Computed values

crystal; symmetry; system; lab value; method; result
orthorhombic La2Au3Si; Pmm2; -; -; rMS-RPBEl; average DOS within approximately ±0.2 eV of the Fermi level 0.626 states/eV per atom
rhombohedral TaV2N3; R32; in the TaW2N3 lattice; -; r²SCAN; average DOS within approximately ±0.2 eV of the Fermi level 0.074 states/eV per atom
B19 MoRh; Pmma; [100]–[001] shear strain: +4.5%; -; MS-PBEl; "average DOS within approximately ±0.2 eV of the Fermi level 0.723 states/eV per atom; Fermi velocity averaged over the Fermi surface 5.122 10⁵ m/s; strain energy Es 11.97 meV/atom; shear stress τ 5.896 GPa"
cubic nickel disilicide (NiSi2); Fm-3m; under biaxial strain of +3.6% in the (111) plane; "unstrained NiSi2 (Fm-3m): plasma energy 4.6 eV (Drude fit to optical constants); unstrained NiSi2 (Fm-3m): plasma energy 4.6 eV"; PBEsol; "average DOS within approximately ±0.2 eV of the Fermi level 0.329 states/eV per atom; Fermi velocity averaged over the Fermi surface 6.499 10⁵ m/s; polarization-averaged intraband plasma energy 5.853 eV; in-plane Drude plasma frequency 6.050 eV; c-axis Drude plasma frequency 5.438 eV; ρ × λ (directional average) 11.54 10⁻¹⁶ Ω m²"
tetragonal ZrCoNiSi2; I-4m2; -; -; LDA; "average DOS within approximately ±0.2 eV of the Fermi level 0.806 states/eV per atom; spin polarization ratio near the Fermi energy 1.91 %; maximum site-projected spin moment 0.244 Bohr magnetons"
tetragonal AlSc2In; P4/mmm; -; -; PBEsol; "average DOS within approximately ±0.2 eV of the Fermi level 0.902 states/eV per atom; Fermi velocity averaged over the Fermi surface 2.871 10⁵ m/s; Hill-averaged Poisson ratio 0.263; longitudinal sound speed in the polycrystalline material 5.348 km s⁻¹; speed of sound (shear waves, polycrystal) 3.032 km s⁻¹; elastic Debye temperature θD 368.1 K"
rhombohedral MnZnSn2O6; R3; -; -; LDA; "average DOS within approximately ±0.2 eV of the Fermi level 0.221 states/eV per atom; spin polarization ratio near the Fermi energy 97.82 %; maximum site-projected spin moment 4.407 Bohr magnetons"
rhombohedral SrCu4P2; R-3m; -; -; rVV10; average DOS within approximately ±0.2 eV of the Fermi level 0.207 states/eV per atom
rhombohedral Y4CuZn2Al; R-3m; -; -; BEEF-vdW; average DOS within approximately ±0.2 eV of the Fermi level 0.928 states/eV per atom
cubic Y2AgSn; Fm-3m; -; -; HSE06; "average DOS within approximately ±0.2 eV of the Fermi level 0.593 states/eV per atom; Fermi velocity averaged over the Fermi surface 3.701 10⁵ m/s"
hexagonal La2Cu2I; P-6m2; -; -; v2-sregTM; average DOS within approximately ±0.2 eV of the Fermi level 0.747 states/eV per atom
BaMgAl3; I-4m2; -; -; optB88-vdW; "average DOS within approximately ±0.2 eV of the Fermi level 0.360 states/eV per atom; G_Hill 33.74 GPa; VRH Young's modulus 80.75 GPa; elastic modulus C11 77.13 GPa; elastic modulus C12 24.01 GPa; elastic modulus C13 28.69 GPa"